Computed values

Measurements on MnPd2Sn (Fm-3m) find a saturation moment per atom of 1.06 μB (L21, spontaneous magnetisation at 4.2 or 5 K). DFT-HSE06 gives L21 MnPd₂Sn a net moment of 1.14 μB/atom.
WC predicts that Cu₂GaMn in P4/mmm, no. 123 (remark: not the ground state) has a net moment of 0.71 μB/atom.
PBEsol+SOC predicts that AgAl₃Pr in I4mm, no. 107 has a net moment of 0.43 μB/atom.
DFT-PBEsol gives Cr₇Ru in I4/mmm, no. 139 a net moment of 0.06 μB/atom.
DFT (LDA) predicts that Au₂HfTi in C2/m, no. 12 has a net moment of 0.29 μB/atom.
In experiments on CoFeSiTi (F-43m), the saturation moment per atom is 0.3108 μB (magnetometry). DFT-r2SCAN predicts that CoFeSiTi in P4₂22, no. 93 has a net moment of 0.25 μB/atom.
WC gives F₆GeK₂Mn in R3̄, no. 148 (biaxially strained by +2% in the (0001) plane) a net moment of 0.50 μB/atom.
DFT-PBEsol predicts that Y2TiPd6 in P6/mmm (on the lattice of Y2TiCu6) has a net moment of 0.09 μB/atom.
LC-ωPBE gives stannite-type CuInMn₂Se₄ in I4̄2m, no. 121 (-0.5% [110] uniaxial strain) a net moment of 0.00 μB/atom.
As measured, FeGe (P213) has a net moment of 0.5 μB/atom (on a bulk sample). TM gives hexagonal FeGe a net moment of 0.71 μB/atom.
LAK predicts that GaRu₃ in Fm3̄m, no. 225 has a net moment of 0.74 μB/atom.
optB88-vdW predicts that Co₃FeMnNi₃ in P4mm, no. 99 has a net moment of 1.30 μB/atom.
DFT-HSE06 gives F₆FeRb in R3̄m, no. 166 a net moment of 0.38 μB/atom.
DFT-PBEsol gives Al₂Fe₄Pt in R3̄m, no. 166 (P = 2 GPa) a net moment of 1.17 μB/atom.
DFT-r2SCAN predicts that Co₄Fe₂MnPt₂ in P3m1, no. 156 has a net moment of 1.89 μB/atom.
r2SCAN-L predicts that F₆OsSr in R3̄, no. 148 (at the lattice parameters of BaOsF₆) has a net moment of 0.25 μB/atom.